We ran DFT-HSE06 on the (110) face of rutile-type SiO2 (film 6.0 angstroms in thickness) and found that its calculated Eg is 5.81 eV. Measurements on bulk SiO2 (P42/mnm) find an optical gap of 8.75 eV (single crystal, 290 K, optical absorption threshold).
We ran DFT-PBEsol on the (100) face of tetragonal ordered Si2.5Ge1.5C (space group I-4m2) (film 5.4 angstroms in thickness) and found that its DOS within ~0.2 eV of EF is 0.490 states/eV per atom.